compound; space group; case; method; remark; result; experiment
ZnSnF6; Pm; -4.5% biaxial strain in the (100) plane; PET-OMAD-S (machine-learned potential); -; mean atomic volume 12.2 Å³/atom; unstrained ZnSnF6 (R-3): volume 13.55 Å³/atom (diffraction)
wurtzite ZnSe; P63mc; +0.75% biaxial strain in the (0001) plane; Stillinger-Weber (force field); -; "E(ε) − E(0) 0.891 meV/atom; average in-plane stress (σ_xx + σ_yy)/2 (tensile > 0) 0.847 GPa"; -
ZrTi3Si4; Pm; +2.4% biaxial strain in the (001) plane; DFT-PBEsol; -; "a-axis lattice constant 5.178 Å; lattice parameter b 3.750 Å; cell length c 6.464 Å; density 4.594 g/cm^3; average nearest-neighbour interatomic distance 2.531 Å; shortest center-to-vertex distance in the Ti coordination polyhedron 2.570 Å"; -
ZrTi3NbN5; I4mm; -1.2% biaxial strain in the (001) plane; DFT (r2SCAN); doubtful; E(ε) − E(0) 7.088 meV/atom; -
La2FeAlO6; P4/mmm; -; DFT-PBEsol; doubtful; magnetic moment 0.23 Bohr magnetons per atom; -
ZnLa2TiO6; R-3; -; r2SCAN+rVV10; doubtful: it includes the strain energy of another functional's geometry; ΔE_f -3.37 eV atom⁻¹; -
HfZr3S8; P-42m; -; HSE06@PBE; -; theoretical energy band gap 2.08 eV; -
LaAgSb2; P4/nmm; +2.4% biaxial strain in the (100) plane; SCAN; -; density of states within about 0.2 eV of the Fermi energy 0.201 states/eV per atom; -
Ag2AlInTe4; I-4; +1.6% biaxial strain in the (001) plane; DFT (r2SCAN); -; "a-axis lattice constant 6.545 Å; cell length c 12.19 Å; density 5.519 g/cm^3; average nearest-neighbour interatomic distance 2.707 Å; shortest center-to-vertex distance in the Al coordination polyhedron 2.642 Å; largest Al–ligand distance in the first coordination shell 2.642 Å"; -
MnNiBi2; P-3m1; -; SevenNet-l3i5 (machine-learned potential); -; mean atomic volume 21.6 Å³/atom; -
Si7C; P-43m; +2% uniaxial strain along [001]; GFN1-xTB (tight binding); -; "density of states within about 0.2 eV of the Fermi energy 0.145 states/eV per atom; E(ε) − E(0) 2.424 meV/atom; uniaxial tensile stress (negative in compression) 2.012 GPa"; -
ZrGe3Si2N8; Pm; -; DFT-PBEsol; -; theoretical energy band gap 2.11 eV; -
TiNbRu4NiAl3; Amm2; -; DFT-PBEsol; -; ΔE_f -0.60 eV atom⁻¹; -
tetragonal BaWO4; -; -; MACE-MPA-0 (machine-learned potential); -; mean atomic volume 17.6 Å³/atom; -
SnGe2Sb2Te6; R3m; -; DFT (r2SCAN); -; density of states within about 0.4 eV of the Fermi energy 0.182 states/eV per atom; -
InGa3TeSe3; P3m1; -; r2SCAN+D4; -; theoretical energy band gap 0.28 eV; -
Ba2Ag2CTe; P-6m2; -; PET-OMat-S (machine-learned potential); -; minimum optical phonon frequency ω_min at the Γ point (imaginary modes negative) -48.23 1/cm; -
Sr2ZnMoO6; Fm-3m; -; DFT-PBE; without LO-TO splitting; highest phonon wavenumber at q = 0 (without LO–TO splitting) 799 1/cm; -
zinc-blende ZnS; F-43m; +2.4% uniaxial strain along [111], other dimensions held; PET-OMat-S (machine-learned potential); -; "E(ε) − E(0) 4.652 meV/atom; uniaxial tensile stress (negative in compression) 3.045 GPa"; -
MoWTe4; P-3m1; -; DFT-PBEsol; -; theoretical direct gap E_g,dir 0.889 eV; -
tetragonal NaAlH4; -; -; HSE06@PBE; -; theoretical energy band gap 5.79 eV; -
SnGe2N4; Imma; -; r2SCAN+rVV10; -; conduction-band effective mass 0.18 mₑ; -
RuCo2Cu; Cm; -3% biaxial strain in the (100) plane; SevenNet-0 (machine-learned potential); -; "E(ε) − E(0) 22.06 meV/atom; average in-plane stress (σ_xx + σ_yy)/2 (tensile > 0) -10.57 GPa"; -
CrReO6; P4/mmm; at 5 GPa; DFT (LDA); -; electronic DOS g(E_F) 0.306 states/eV per atom; -
ZrNb5N6; C2/m; -; PW91; -; density of states within about 0.4 eV of the Fermi energy 0.453 states/eV per atom; -
CuCl2; Fm-3m; -; r2SCAN+D3(BJ); -; "density of states within about 0.2 eV of the Fermi energy 1.500 states/eV per atom; average band velocity magnitude at E_F 1.809 10⁵ m/s; energy difference ΔE with respect to the P4/mmm phase 215.9 meV/atom"; -
InAl2PAs2; Imm2; on the lattice of GaAl2PAs2; DFT-PBE; -; theoretical direct gap E_g,dir 1.763 eV; -
Hg6Si2O7; C2/m; -1% biaxial strain in the (010) plane; DFT-PBEsol; -; "a-axis lattice constant 11.72 Å; lattice parameter b 7.748 Å; cell length c 5.967 Å; density 9.015 g/cm^3; average nearest-neighbour interatomic distance 1.836 Å; shortest center-to-vertex distance in the Hg coordination polyhedron 2.129 Å"; "Hg6Si2O7 (C2/m): a = 11.755, b = 7.678, c = 5.991 Å (single crystal, single-crystal X-ray diffraction, on the paper's own axes); unstrained Hg6Si2O7 (edgarbaileyite, C2/m): density 9.4 g/cm³ (directly measured)"
LiLu4AlS8; F-43m; on the lattice of LiLu4AlSe8; DFT-PBEsol; -; "average nearest-neighbour interatomic distance 2.559 Å; first-shell ⟨d⟩ at the S site 2.591 Å"; -
TiWS3Se; P3m1; +1.5% biaxial strain in the (0001) plane; DFT-PBE; doubtful; density of states within about 0.2 eV of the Fermi energy 0.272 states/eV per atom; -
α-Sn; Fd-3m; -; DFT (r2SCAN); -; "Vickers hardness (empirical model) 3.822 GPa; v_L (polycrystal) 3.724 km/s; aggregate shear-wave velocity V_S 2.131 km/s; θ_D from elastic constants 214.8 K"; "Debye temperature 210 K (gray); Sn (I41/amd): longitudinal speed of sound 3380 m/s, or 3.38 km/s (293 K), transverse speed of sound 1.594 km/s (293 K); Sn (body-centred tetragonal, I41/amd): Vickers hardness 5.2 kgf/mm², or 0.051 GPa"
ZnCd2Hg3S3Te3; Cm; -0.5% biaxial strain in the (001) plane; DFT (r2SCAN); -; "E(ε) − E(0) 0.393 meV/atom; average in-plane stress (σ_xx + σ_yy)/2 (tensile > 0) -0.430 GPa"; -